CoPtGe2 (space group P2_1) was studied in MACE-MPA-0 (machine-learned potential) (remark: doubtful: it relaxed to a cell whose proportions differ from the given one's by over 8%), where its shear modulus (VRH average) equals 17.70 GPa, its Hill-averaged Young's modulus equals 50.10 GPa, its Poisson's ratio νH in the Hill approximation equals 0.416, its aggregate compressional wave velocity VP equals 3.291 km s⁻¹, its transverse elastic wave velocity in the polycrystal equals 1.251 km s⁻¹ and its Debye temperature from elastic constants equals 172.6 K. KPdF3 (space group Pm-3m) was studied in DFT (r2SCAN), where its volume equals 15.2 Å^3/atom. Within DFT-PBE, NaLiSiH6 (space group F-43m) is found to have a low-frequency dielectric constant of 9.2. BiSc3N4 (space group C2/m) (on the lattice of YSc3N4) was studied in DFT-PBEsol, where its directionally averaged hole effective mass (harmonic mean) equals 0.389 mₑ. Within PET-OMAD-S (machine-learned potential), PdPtCo2O4 (space group C2/m) (remark: without LO-TO splitting) is found to have a highest Γ-point phonon frequency of 709 cm⁻¹. Within DFT-PBEsol, TiNb3C2N2 (space group R3m) (uniaxial [11-20] strain of +1.5%) is found to have a DOS within ~0.2 eV of EF of 0.321 states/eV per atom, an energy difference ΔE with respect to the unstrained lattice of 3.244 meV/atom and a uniaxial tensile stress (negative in compression) of 6.783 GPa. Ga2B2AsSb3 (space group Pm) was studied in DFT-PBEsol, where its average of the 4 shortest interatomic distances from the B site equals 2.320 Å. Within rVV10, Ba2Bi2Te5 (space group P-3m1) is found to have a lowest q = 0 optical phonon frequency ν_opt (minus sign if imaginary) of -41.72 cm⁻¹. NiClBr (space group R3m) was studied in rev-vdW-DF2, where its magnetic moment equals 0.67 Bohr magnetons per atom. Within DFT-PBE, delta′-Ti2N (space group I4_1/amd) (remark: doubtful: it includes the strain energy of another functional's geometry) is found to have a formation energy per atom of -1.30 eV atom⁻¹. In experiments on Ti2N (P42/mnm), the formation enthalpy is -397.4 kJ/mol, or -1.373 eV/atom (handbook value quoted as experimental). Mg2TiSiO6 (space group R3) (+1.2% uniaxial strain along [11-20]) was studied in DFT-PBEsol, where its computed Eg equals 3.36 eV. TiTaC2 (space group P4/mmm) was studied in LDA (VWN), where its DOS within ~0.2 eV of EF equals 0.307 states/eV per atom and its average vF equals 6.753 10⁵ m/s. Within DFT-PBE, Sc2Ga2SiO8 (space group C2/m) (remark: doubtful) is found to have a directionally averaged hole effective mass (harmonic mean) of 4.726 mₑ. A sheet of VSeTe (+3% uniaxial strain along a shortest lattice vector) was studied in r²SCAN+rVV10 (remark: doubtful), where its directionally averaged hole effective mass (harmonic mean) equals 0.862 mₑ. Within DFT-PBEsol, HfZrNi2Si4 (space group Pm) (biaxial ε∥ = -0.75%, (001) plane) is found to have a DOS within ~0.2 eV of EF of 0.268 states/eV per atom, an energy difference ΔE with respect to the unstrained lattice of 1.343 meV/atom and a mean in-plane normal stress in the tension-positive convention of -1.978 GPa. In6P5As (space group P3m1) was studied in DFT-PBEsol, where its formation energy per atom equals -0.20 eV atom⁻¹. CsLaVO4 (space group P4/nmm) was studied in PBE+U, where its computed band gap on the k-point mesh, which may exceed the true gap (0 if below 0.1 eV) equals 2.02 eV. Within r²SCAN+SOC, HfWVC3 (space group P-3m1) (P-3m1-type order, 0% pairs of dissimilar atoms) (remark: doubtful: it includes the strain energy of another functional's geometry) is found to have a formation energy per atom of -0.46 eV atom⁻¹. Within HSEsol, MgZn2O3 (space group P2/m) is found to have a computed Eg of 2.96 eV. Measurements on MgZn2O3 (alloy, P63mc) find a band gap of 3.99 eV (film, optical transmission). Cd3ZnS2Se2 (space group Pm) (uniaxial [010] strain of -0.75%) was studied in HSE06@PBE, where its computed Eg equals 1.42 eV. Within TPSS, BaSb2 (space group P6/mmm) is found to have a volume of 36.1 Å^3/atom. In the lab, BaSb2 (P21/m) shows a volume of 34.73 Å³/atom (293 K, diffraction). galena (PbS) (space group Fm-3m) (+3.6% [001]/[110] shear strain) was studied in GW (G0W0@PBE), where its computed lowest direct band-gap energy E_dir equals 0.751 eV. When unstrained PbS (rocksalt, Fm-3m) is measured, the smallest direct gap is 0.41 eV (300 K, direct). LuIn2Ga (space group P4/mmm) was studied in DFT-PBEsol, where its volume equals 21.4 Å^3/atom. LaSc (space group P4/mmm) (biaxial ε∥ = -2%, (001) plane) was studied in optB88-vdW, where its volume equals 30.2 Å^3/atom. Within DFT-PBEsol, KMgH3 (space group Pm-3m) (+1.5% biaxial strain in the (001) plane, other dimensions held) is found to have a computed Eg of 2.29 eV. Within DFT (r2SCAN), WSTe (space group P-6m2) (uniaxial [1-100] strain of +1%) is found to have a computed Eg of 0.00 eV. B2NAs (space group Cmm2) was studied in PBE+D3(BJ), where its computed Eg equals 0.17 eV. Within DFT-PBE, V2SnPbH2 (space group Pmm2) is found to have a magnetic moment of 0.60 Bohr magnetons per atom. Ta2Nb2V2C5N (space group Pm) (biaxial ε∥ = -1%, (001) plane) was studied in DFT-PBEsol, where its first-shell Nb bond distance (max.) equals 2.172 Å and its perpendicular strain ε⊥ along the (001) normal equals 1.400 %. A15 Nb3Al (space group Pm-3n) (biaxial ε∥ = -2%, (001) plane) was studied in CHGNet 0.3.0 (machine-learned potential), where its energy difference ΔE with respect to the unstrained lattice equals 13.58 meV/atom and its mean in-plane normal stress in the tension-positive convention equals -6.256 GPa. Within DFT (r2SCAN), NiPd (space group Pm-3m) (1.5 GPa) is found to have a magnetic moment of 0.56 Bohr magnetons per atom. Mn2AuIn (space group P4/mmm) (+2% biaxial strain in the (110) plane, other dimensions held) was studied in DFT-PBE, where its mean nearest-neighbour distance equals 2.792 Å, its minimum distance from In to its nearest neighbors equals 2.928 Å and its first-shell In bond distance (max.) equals 3.019 Å.